Computed values

When Bi2Te5 (C2/m) is calculated with r²SCAN+D3(BJ), the volume is 36 Å³/atom. When Zr3CuZn2 (P4mm) is calculated with PBEsol (remark: without LO-TO splitting), the highest zone-center phonon is 192 cm-1. We ran HSE06 on triclinic MgZnCdSe<sub>3</sub> (P1) and found that its calculated band gap is 2.5 eV. We ran GAM on In3AlAs2Sb2 (P3m1) (at 6 GPa) (remark: without LO-TO splitting) and found that its highest zone-center phonon is 348 cm-1. When cinnabar (HgS) (P3221) (-4.5% biaxial strain in the (10-10) plane) is calculated with rev-vdW-DF2, the volume is 23 Å³/atom. Measurements on unstrained HgS (P3221) find a volume of 23.55 Å³/atom (diffraction). When orthorhombic SrCaRu<sub>4</sub>P<sub>4</sub> (Cmmm) is calculated with PET-OMAD-S (machine-learned potential), the transverse speed of sound in a polycrystal is 3.145 km/s and the elastic Debye temperature is 403.7 K. We ran SevenNet-0 (machine-learned potential) on monoclinic ScMo<sub>5</sub> (C2/m) ((001) biaxial strain, ε = +1.5%) and found that its energy relative to the unstrained cell is 2.562 meV/atom and its mean in-plane stress, positive in tension is 1.720 GPa. When rhombohedral CsInBr<sub>2</sub> (R-3m) ((0001) biaxial strain, ε = +2.25%) is calculated with B1WC, the volume is 41 Å³/atom.